First-principles data

rhombohedral ZrW$_3$C$_4$ (R-3m, rhombohedral) | DFT-PBEsol | bulk modulus K 348 GPa
tetragonal Ba$_2$TiZrO$_6$ (P4/mmm, tetragonal), with the lattice vectors of Ba$_2$HfZrO$_6$ | DFT-PBEsol | bulk modulus K 128 GPa
CsCl-type AlRu | DFT-PBE | bulk modulus K 205 GPa; vs observed: bulk modulus = 208 GPa
hexagonal InGaAlAs$_3$ (P6$_3$mc, hexagonal) | DFT-PBEsol | bulk modulus K 64 GPa
trigonal Hf$_2$GeO$_6$ (P-3m1, trigonal) | MACE-MPA-0 (machine-learned potential) | bulk modulus K 232 GPa
tetragonal BaHfO$_2$S (P4/mmm, tetragonal), P = 3 GPa | DFT (LDA) | bulk modulus K 148 GPa
rock-salt ZrC (Fm-3m, cubic) | DFT-PBEsol | bulk modulus K 237 GPa; vs observed: bulk modulus = 226 GPa (initial value from lattice parameter compression, shock-based marker pressure scale, high-pressure X-ray diffraction)
orthorhombic FeSbI (Pmn2$_1$, orthorhombic) | DFT-r2SCAN | bulk modulus K 71 GPa
C15 Laves phase BaPd$_2$ (Fd-3m, cubic), with the lattice vectors of BaRh$_2$ | DFT-PBEsol | bulk modulus K 117 GPa
WMoTe4 (P-6m2) | r2SCAN+D3(BJ)-ATM | bulk modulus K 38 GPa
tetragonal Rb$_2$LiInCl$_6$ (P4/mmm, tetragonal) | DFT-PBEsol | bulk modulus K 22 GPa
tetragonal Sc$_2$O$_2$Se (I-4m2, tetragonal) | DFT (LDA) | bulk modulus K 132 GPa
rock-salt BaS (Fm-3m) | PET-OMat-S+D3(BJ) (machine-learned potential) | bulk modulus K 43 GPa; vs observed: bulk modulus = 39.42 GPa (powder)
orthorhombic GaAlO$_3$ (Imma, orthorhombic) | DFT-PBEsol | bulk modulus K 211 GPa
cubic WSe$_3$ (Pm-3m, cubic) | PET-OMAD-S (machine-learned potential) | bulk modulus K 85 GPa
Zn5S2SeTe2 (C2221) | Stillinger-Weber (force field) | bulk modulus K 82 GPa
cubic La$_3$InSi (Pm-3m, cubic) | DFT-PBE | bulk modulus K 37 GPa
zinc-blende GaAs (F-43m, cubic) | PBE+D3(BJ) | bulk modulus K 68 GPa; vs observed: bulk modulus = 74.8 GPa (single crystal, 300 K, from single-crystal elastic constants)
rhombohedral La$_5$ScO$_9$ (R3, rhombohedral) | SevenNet-l3i5+D3(BJ) (machine-learned potential) | bulk modulus K 88 GPa
PbSiC2 (P3m1) | DFT-PBEsol | bulk modulus K 145 GPa
trigonal InGaAlP$_3$ (P3m1, trigonal), with the lattice vectors of InGaAlAs$_3$ | DFT-PBEsol | bulk modulus K 45 GPa
monoclinic WMoO$_6$ (P2$_1$/m, monoclinic) | rVV10 | bulk modulus K 65 GPa
InGaS2 (R3m) | MACE-MPA-0+D3(BJ) (machine-learned potential) | bulk modulus K 36 GPa
monoclinic MgCdZnO$_3$ (Cm, monoclinic) | DFT-PBEsol | bulk modulus K 121 GPa